DFT results

Calculations on the neutral boron self-interstitial (B_i) in rhombohedral BN (calculated in a cell of 50 atoms) with DD-r²SCANH (remark: doubtful) yield a calculated maximum gap around the Fermi energy of 2.845 eV. Experimentally, undoped BN (3-layer polytype, R3m) has an optical gap of 5.95 eV (8 K, micro-photoluminescence).